compound	symmetry	case	theory	remark	result	observed
ordered AlSe0.5S0.5	#186	two-dimensional structure, 2 layers thick	optB88-vdW	-	cleaving energy 0.34 J/m2	-
GaAlNAs	R3m	-	DFT (PBEsol)	-	electronic density of states near the Fermi level (within about 0.2 eV) 0.142 states/eV per atom	-
Ga2AlSb3	#44	(100) facet, 4.4 Å thick film	DFT (PBE)	-	γ_surf 0.39 J/m2	-
GeSb2STe3	-	neutral Sb-site vacancy (site 2 of 2) in a sheet, 28 atoms per supercell	revTPSS	doubtful	total magnetization of the cell 0.234 μB; largest local spin magnetic moment μ_spin 0.040 μB	-
CaGaGeH	#156	(11-20) facet, 10.4 Å thick film	PBE+D3	doubtful: it includes the strain energy of another functional's geometry	γ_surf 0.96 J/m2	-
2H-molybdenum disulfide	#194	Fe incorporated on the Mo sublattice, 1 out of 8	r2SCAN meta-GGA	-	total magnetization of the cell 2.001 μB; largest local spin magnetic moment μ_spin 2.278 μB	-
TiCoNiSi6	#107	(100) facet, 7.3 Å thick film	r2SCAN+rVV10	-	electronic density of states near the Fermi level (within about 0.2 eV) 0.362 states/eV per atom	-
Si	Ia-3	As substituting for Si, 1 in 32	r2SCAN meta-GGA	-	a 6.645 Å; ⟨d⟩ from the doped site to its 4 NNs 2.443 Å; per-atom volume change ΔV/V0 0.093 %	-
ordered Ga0.8Al0.2As	#82	(100) facet, 13.6 Å thick film	DFT (PBE)	-	γ_surf 0.88 J/m2	-
Si2CN4	#41	(100) facet, 5.5 Å thick film	PBE0@PBE	-	E_vac − E_VBM 7.68 eV	-
YbSi	#63	(001) facet, 11.5 Å thick film	PET-OMat-S (machine-learned potential)	-	γ_surf 1.25 J/m2	-
orthorhombic Ag3Sn	-	(100) facet, 9.6 Å thick film	DFT (PBEsol)	-	average distance from each atom to its closest neighbor 2.903 Å; film thickness (nucleus to nucleus) 7.298 Å; minimum atomic pair distance r_min 2.884 Å	-
ordered Mg0.5Zn0.5O	#166	(11-20) facet, 9.1 Å thick film	DFT (PBE)	-	E_vac − E_VBM 4.87 eV	-
SrZn2N2	#164	(11-20) facet, 5.4 Å thick film	DFT (PBE)	-	E_vac − E_VBM 3.42 eV	-
wurtzite gallium nitride	-	(10-10) facet, 11.2 Å thick film	HSE06@PBE	-	electron affinity (EA) 3.89 eV	electron affinity = 4.06 eV ((10-10) face, scanning tunnelling spectroscopy in vacuum)
ordered SnS1.5Se0.5	#6	two-dimensional structure, 2 layers thick	PBE+D3(BJ)	-	electron affinity (EA) 5.43 eV	-
PtPdGeSi	#31	neutral Pd-site vacancy, 32 atoms per supercell	DFT (PBE)	-	electronic density of states near the Fermi level (within about 0.4 eV) 0.277 states/eV per atom	-
CoAg	#166	-	WC	-	electronic density of states near the Fermi level (within about 0.2 eV) 1.079 states/eV per atom; average electron speed at the Fermi level 3.335 10⁵ m/s; spin polarisation of the electronic states near the Fermi level -72.51 %; largest local spin magnetic moment μ_spin 1.770 μB	-
LiCu2Sn	P63/mmc	-	DFT-LDA	-	V/N 14.2 Å^3/atom	-
Bi2Se	#164	Te incorporated on the Se sublattice (6-fold site), 1 out of 12	DFT (PBEsol)	-	a 4.196 Å; unit-cell edge length c 23.91 Å; ⟨d⟩ from the doped site to its 6 NNs 3.207 Å; per-atom volume change ΔV/V0 0.948 %	-
TiReSi	-	(10-10)-oriented film, ca. 8 Å thick, in the ordered crystal's own setting, outermost Re sites occupied by Co	DFT (PBEsol)	-	work function φ 4.28 eV	-
Hg4SeTe3	R3m	neutral Te vacancy (site 3 of 3), 32-atom cell, from the pure elements	SevenNet-0 (machine-learned potential)	-	E_f 0.83 eV	-
ordered Sn0.2Ge0.1Si0.7	#8	neutral Ge on the Sn site (next to 1 Ge and 3 Si), 30 atoms per supercell	DFT (PBEsol)	doubtful: it relaxed to a cell whose proportions differ from the given one's by over 8%	electronic density of states near the Fermi level (within about 0.4 eV) 0.097 states/eV per atom	-
Mg5Zn2O7	#12	-	rev-vdW-DF2	-	calculated width of the largest electronic gap close to EF 2.893 eV; calculated energy gap between occupied and unoccupied states 2.893 eV	-
ordered Sb2Se0.5Te2.5	#12	Zn incorporated on the Sb sublattice (next to 3 Se and 3 Te), 1 out of 12	PBE+D3(BJ)	-	energy of substitution 0.21 eV	-
cubic aluminum arsenide	-	(110) facet, 18.2 Å thick film	DFT-LDA	-	electron affinity (EA) 4.59 eV	AlAs (F-43m): electron affinity = 3.5 eV (approximate value)
rutile titanium dioxide	#136	(100) facet, 11.5 Å thick film	PBE+U	doubtful: it includes the strain energy of another functional's geometry	γ_surf 0.80 J/m2	TiO2 (rutile, P42/mnm): mean surface energy = 2.2 J/m² (surface enthalpy)
Sc4AlGaN6	#8	-	DFT (PBEsol)	-	formation energy from the elements -1.55 eV/atom	-
InLiO	#123	neutral In on the Li site, 24 atoms per supercell	DFT-LDA	-	electronic density of states near the Fermi level (within about 0.4 eV) 0.154 states/eV per atom	-
Ga3As2Sb	#44	(010) facet, 6.3 Å thick film	AM05	doubtful: the gap is so narrow that the bands may be crossed or inverted	calculated bandgap 0.07 eV	-
Li5ScN2Te	P4/mmm	Co substituting for Sc, 1 in 4	optB88-vdW	-	electronic density of states near the Fermi level (within about 0.4 eV) 0.150 states/eV per atom; spin polarisation of the electronic states near the Fermi level -17.95 %; total magnetization of the cell 3.699 μB; largest local spin magnetic moment μ_spin 2.109 μB	-
NaSrP	#189	-	MACE-MPA-0 (machine-learned potential)	-	V/N 25.6 Å^3/atom	-